1. InGaPSb (P3m1), at 1.5 GPa: GGA-PBEsol lattice constant a 4.186 Å, lattice constant c 6.900 Å, density 5.348 g/cm³, mean distance to the nearest neighbour 2.462 Å, shortest distance from In to its first shell of neighbours 2.551 Å, longest distance from In to its first shell of neighbours 2.792 Å
2. K2TaCl6 (Fm-3m), at 2 GPa: GGA-PBEsol lattice constant a 9.492 Å, density 3.665 g/cm³, mean distance to the nearest neighbour 2.594 Å, shortest distance from Ta to its first shell of neighbours 2.376 Å, longest distance from Ta to its first shell of neighbours 2.376 Å, change in volume -8.620 %; vs expt.: K2TaCl6 (Fm-3m) at ambient pressure: a = 9.978 Å (single crystal, 298 K, single-crystal X-ray diffraction); K2TaCl6 (phase not stated) at ambient pressure: density 3.017 g/cm³
3. TaNbSe5 (Cm), uniaxial [001] strain of -3%: GGA-PBE lattice constant a 10.14 Å, lattice constant b 8.654 Å, lattice constant c 6.493 Å, density 5.127 g/cm³, mean distance to the nearest neighbour 2.401 Å, shortest distance from Ta to its first shell of neighbours 2.356 Å
4. PbSrTi2O6 (P4mm), uniaxial [110] strain of -1.5%: GGA-PBE lattice constant a 3.890 Å, density 6.367 g/cm³, mean distance to the nearest neighbour 2.028 Å, shortest distance from Ti to its first shell of neighbours 1.789 Å, longest distance from Ti to its first shell of neighbours 1.970 Å
5. tau-Sc2Ni21B6: GGA-PBE lattice constant a 10.54 Å; vs expt.: a = 10.56 Å (Cr23C6 type)
6. SnGe6Si (R3m), +1% (11-20) biaxial strain: GGA-PBEsol lattice constant a 4.098 Å, lattice constant c 40.27 Å, density 4.992 g/cm³, mean distance to the nearest neighbour 2.470 Å, shortest distance from Sn to its first shell of neighbours 2.545 Å, longest distance from Sn to its first shell of neighbours 2.664 Å
7. Ir2CoNi5Si8 (Pm), +4.5% (001) biaxial strain: GGA-PBE lattice constant a 5.497 Å, lattice constant b 3.489 Å, lattice constant c 11.17 Å, density 7.454 g/cm³, mean distance to the nearest neighbour 2.329 Å, shortest distance from Si to its first shell of neighbours 2.288 Å
8. LaScO3 (P3m1), at 8 GPa: r²SCAN lattice constant a 3.654 Å, lattice constant c 5.672 Å, density 5.869 g/cm³, mean distance to the nearest neighbour 2.175 Å, shortest distance from La to its first shell of neighbours 2.307 Å, longest distance from La to its first shell of neighbours 2.467 Å; vs expt.: LaScO3 (perovskite, Pnma) at ambient pressure: density 5.786 g/cm³ (from unit-cell volume)
9. InGaN2 (P-4m2): GGA-PBEsol lattice constant a 3.337 Å, lattice constant c 4.784 Å, density 6.628 g/cm³, mean distance to the nearest neighbour 2.014 Å, shortest distance from Ga to its first shell of neighbours 1.972 Å, longest distance from Ga to its first shell of neighbours 1.972 Å
10. L10 CoPt, at 1.5 GPa: GGA-PBEsol lattice constant a 2.653 Å, lattice constant c 3.649 Å, density 16.43 g/cm³, mean distance to the nearest neighbour 2.617 Å, shortest distance from Pt to its first shell of neighbours 2.617 Å, longest distance from Pt to its first shell of neighbours 2.653 Å; vs expt.: CoPt (P4/mmm) at ambient pressure: a = 2.691, c = 3.684 Å (diffraction); CoPt (phase not stated) at ambient pressure: density 15.74 g/cm³ (annealed, partially ordered)
11. Nb6PtPd (P4/mmm), -1% (110) biaxial strain: GGA-PBE lattice constant a 4.496 Å, lattice constant c 6.784 Å, density 10.40 g/cm³, mean distance to the nearest neighbour 2.816 Å, shortest distance from Nb to its first shell of neighbours 2.816 Å, longest distance from Nb to its first shell of neighbours 3.394 Å
12. wurtzite GaAs (P63mc), -3% biaxial strain in the (0001) plane: GGA-PBE lattice constant a 3.930 Å, lattice constant c 6.752 Å, density 5.320 g/cm³, mean distance to the nearest neighbour 2.437 Å, shortest distance from Ga to its first shell of neighbours 2.437 Å, longest distance from Ga to its first shell of neighbours 2.487 Å; vs expt.: unstrained GaAs (F-43m): density 5.32 g/cm³ (semi-insulating); unstrained GaAs (P63mc): a = 3.989, c = 6.564 Å (powder)